GeSi₃C₃Sn (Cm, No. 8) / HSE06 / volume: 13.8 Å^3/atom
HfTa₃CN₃ (Amm2, No. 38) / PBEsol / volume: 10.9 Å^3/atom
AgBiF₄ (P4/mmm, No. 123) / rMS-RPBEl / volume: 16.2 Å^3/atom
Cs₄TeHI (I4mm, No. 107) / PBEsol / volume: 45.1 Å^3/atom
Al₄NP₂As (P-4m2, No. 115) / GFN1-xTB (tight binding) / volume: 19.0 Å^3/atom
AgCuIn₂Se₄ (I-4, No. 82), at 4 gigapascals / r²SCAN+SOC / volume: 24.7 Å^3/atom
Mg2Pd3Sn (P-3m1) / r²SCAN-L / volume: 16.6 Å^3/atom
Hf₂Co (I4/mcm, No. 140) / PET-OMat-S (machine-learned potential) / volume: 18.0 Å^3/atom
ordered CdSn₀.₅Ge₀.₅P₂ (I-4, No. 82) / r2SCAN / volume: 24.0 Å^3/atom
CsCd₄As₃ (P4/mmm, No. 123) / r2SCAN / volume: 28.1 Å^3/atom [lab value: volume 27.29 Å³/atom (200 K, diffraction)]
BaSrZnGe (Amm2) / r²SCAN+D3(BJ)-ATM+SOC / volume: 31.9 Å^3/atom
CsGeO₆I (P312, No. 149) / SevenNet-0 (machine-learned potential) / volume: 17.5 Å^3/atom
BaPtWO₆ (P312, No. 149) / r2SCAN / volume: 15.4 Å^3/atom
HfTaSi (Fmmm, No. 69) / LDA / volume: 16.4 Å^3/atom
Pd2B (Pnnm), -1% uniaxial strain along [001] / PET-OMat-S (machine-learned potential) / volume: 12.9 Å^3/atom [lab value: unstrained Pd2B (Pnnm): volume 12.47 Å³/atom (diffraction)]
Ag₂SiS₃ (P2₁/c, No. 14) / SevenNet-0 (machine-learned potential) / volume: 22.5 Å^3/atom
Zr₃GeO₈ (I-42m, No. 121) / PBEsol / volume: 10.9 Å^3/atom [lab value: volume 10.91 Å³/atom (diffraction)]
Ag₂HgGeTe₄ (I-42m, No. 121), biaxial ε∥ = +1.5%, (100) plane / rev-vdW-DF2 / volume: 33.9 Å^3/atom
K₃ZnF₆ (P-1, No. 2) / PBEsol / volume: 16.3 Å^3/atom
Ba₂Sr₂Ag (P4/mmm, No. 123) / PBEsol / volume: 50.1 Å^3/atom
Pd₃Zn (Pm-3m, No. 221) / PET-OMAD-S (machine-learned potential) / volume: 14.2 Å^3/atom
SrCO₃ (R3m, No. 160), uniaxial strain ∥ [0001]: -1.5% / PBE0-1/3 / volume: 12.8 Å^3/atom [lab value: unstrained SrCO3 (Pnma): volume 12.84 Å³/atom (diffraction)]
AlSe (Immm, No. 71) / r2SCAN / volume: 20.1 Å^3/atom
BaSrCuO₂Se (I4/mmm, No. 139) / r²SCAN+SOC / volume: 19.0 Å^3/atom
Ga₂SiS (I-42d, No. 122), uniaxial strain ∥ [100]: +2% / r²SCAN-L / volume: 21.7 Å^3/atom
zinc-blende GaAs (F-43m, No. 216), uniaxial strain ∥ [001]: +1.5% / GFN1-xTB (tight binding) / volume: 24.2 Å^3/atom [lab value: unstrained GaAs (F-43m): volume 22.59 Å³/atom (diffraction)]
ordered Zn₀.₂₅Cd₀.₇₅ZrBi (I4mm, No. 107) / HSE06 / volume: 24.5 Å^3/atom
Nb₃Ru₆InGa₂ (Immm, No. 71) / r2SCAN / volume: 15.0 Å^3/atom
BiGaO₃ (Cm, No. 8) / r2SCAN / volume: 13.0 Å^3/atom
MnRhPtAl (F-43m, No. 216) / r²SCAN+rVV10 / volume: 13.9 Å^3/atom
chalcopyrite ZnSiP₂ / MACE-MPA-0 (machine-learned potential) / volume: 19.6 Å^3/atom
La₂AgCu₃ (Pmm2, No. 25) / r2SCAN / volume: 21.7 Å^3/atom